{"compound": "monoclinic Cd2Ge2AsP3", "space_group": "C2, No. 5", "system": "uniaxial strain ε = +2% along [100]", "method": "GGA-PBEsol", "remark": "without LO-TO splitting", "highest zone-center phonon frequency [cm⁻¹]": 361}
{"compound": "cubic potassium vanadium bromide (KVBr6)", "space_group": "F-43m, No. 216", "method": "DFT-LDA", "volume [Å³ per atom]": 30}
{"compound": "cubic intermetallic MnPd2In", "space_group": "Fm-3m, No. 225", "system": "ε_biax = +0.75% in the (001) plane", "method": "GGA-PBEsol", "net magnetic moment [μB per atom]": 1.0}
{"compound": "wurtzite CdO", "method": "rev-vdW-DF2", "remark": "without LO-TO splitting", "highest zone-center phonon frequency [cm⁻¹]": 438, "observed": "CdO (rocksalt, Fm-3m): highest zone-centre phonon 262 cm⁻¹ (infrared measurements)"}
{"compound": "trigonal copper titanium phosphide (Cu2TiP2)", "space_group": "P-3m1, No. 164", "method": "vdW-DF3-opt2", "remark": "doubtful: it includes the strain energy of another functional's geometry", "formation energy [eV per atom]": -0.5}
{"compound": "monoclinic Au2Ge2BiSb", "space_group": "Pm, No. 6", "system": "uniaxial strain ε = -0.5% along [001]", "method": "r2SCAN meta-GGA", "volume [Å³ per atom]": 23}
{"compound": "MgTiIrZn", "space_group": "F-43m", "method": "RPA@r²SCAN", "formation energy [eV per atom]": -0.4}
{"compound": "monoclinic intermetallic Sr2Pt2Ga", "space_group": "C2/m, No. 12", "method": "r2SCAN meta-GGA", "density of states within about 0.4 eV of the Fermi level [states/eV per atom]": 0.418, "highest zone-centre vibration of the computed cell [cm⁻¹]": 205.8}
{"compound": "cubic intermetallic TaRuBi", "space_group": "F-43m, No. 216", "method": "PET-MAD-S 1.6+D3(BJ) (machine-learned potential)", "formation energy [eV per atom]": -0.1}
{"compound": "rhombohedral mercury aluminum bismuth oxide (Hg2AlBiO6)", "space_group": "R3, No. 146", "method": "MACE-MPA-0 (machine-learned potential)", "remark": "without LO-TO splitting", "highest zone-center phonon frequency [cm⁻¹]": 572}
{"compound": "Cs2SrF4", "space_group": "I4/mmm", "system": "+0.5% biaxial strain in the (001) plane", "method": "HSE06 hybrid DFT", "volume [Å³ per atom]": 25}
{"compound": "rhombohedral BiTlAuAgCl6", "space_group": "R3, No. 146", "method": "AM05", "volume [Å³ per atom]": 29}
{"compound": "orthorhombic GaSBr", "space_group": "Pmn21, No. 31", "method": "rVV10", "volume [Å³ per atom]": 26}
{"compound": "rhombohedral Ga7As4Sb3", "space_group": "R3m, No. 160", "method": "HSE06 hybrid DFT", "calculated band gap [eV]": 0.2}
{"compound": "triclinic Ni10SiGe", "space_group": "P-1, No. 2", "method": "SevenNet-l3i5 (machine-learned potential)", "shear modulus (Hill average) [GPa]": 61.77, "Young's modulus (Hill average) [GPa]": 168.5, "highest zone-centre vibration of the computed cell [cm⁻¹]": 287.3, "energy of mixing from Ni5Si and Ni5Ge in the C2/m structure [meV/atom]": -0.701, "Poisson's ratio (Hill average)": 0.364, "longitudinal speed of sound in a polycrystal [km/s]": 5.772}
{"compound": "Mg2ZnHg3Se3Te3", "space_group": "Cm", "method": "HSE06 hybrid DFT", "lattice constant a [Å]": 7.645, "lattice constant b [Å]": 13.25, "lattice constant c [Å]": 7.628, "density [g/cm³]": 6.092, "mean distance to the nearest neighbour [Å]": 2.650, "β of the conventional cell [°]": 109.5}
{"compound": "wurtzite ZnO", "space_group": "P63mc, No. 186", "method": "Tersoff (force field)", "lowest optical phonon at the zone centre (negative if imaginary) [cm⁻¹]": 115.8}
{"compound": "monoclinic hafnium molybdenum germanide (HfMoGe4)", "space_group": "C2/m, No. 12", "method": "HISS", "calculated band gap [eV]": 0.0}
{"compound": "orthorhombic N", "space_group": "C2221, No. 20", "method": "DD-RSH-CAM", "calculated smallest direct gap [eV]": 15.63, "observed": "N2 (Pa-3): optical gap 8.5 eV (film, 6 K, VUV absorption)"}
{"compound": "monoclinic In3PAsSb", "space_group": "Cm, No. 8", "method": "GGA-PBEsol", "shear modulus (Hill average) [GPa]": 24.61, "Young's modulus (Hill average) [GPa]": 63.88, "Poisson's ratio (Hill average)": 0.298, "Vickers hardness (empirical estimate) [GPa]": 3.716, "longitudinal speed of sound in a polycrystal [km/s]": 3.977, "transverse speed of sound in a polycrystal [km/s]": 2.133}
{"compound": "trigonal tungsten tantalum niobium carbide (WTaNb2C2)", "space_group": "P3m1, No. 156", "method": "r2SCAN meta-GGA", "calculated band gap [eV]": 0.0}
{"compound": "cubic LiKSO4", "space_group": "F-43m, No. 216", "method": "HSE06 hybrid DFT", "density [g/cm³]": 2.111, "mean distance to the nearest neighbour [Å]": 1.766, "lattice constant a [Å]": 7.646, "mean distance from the K site to its 16 nearest neighbours [Å]": 3.235, "observed": "LiKSO4 (P63): density 2.393 g/cm³ (293 K)"}
{"compound": "Fr4BiAsP4", "space_group": "Fmm2", "method": "PET-MAD-S 1.6 (machine-learned potential)", "formation energy [eV per atom]": -0.5}
{"compound": "cubic lithium nitride (Li3N)", "space_group": "Pm-3m, No. 221", "system": "uniaxial strain ε = -2% along [001]", "method": "r2SCAN meta-GGA", "volume [Å³ per atom]": 14, "observed": "unstrained Li3N (P6/mmm): volume 11.36 Å³/atom (diffraction)"}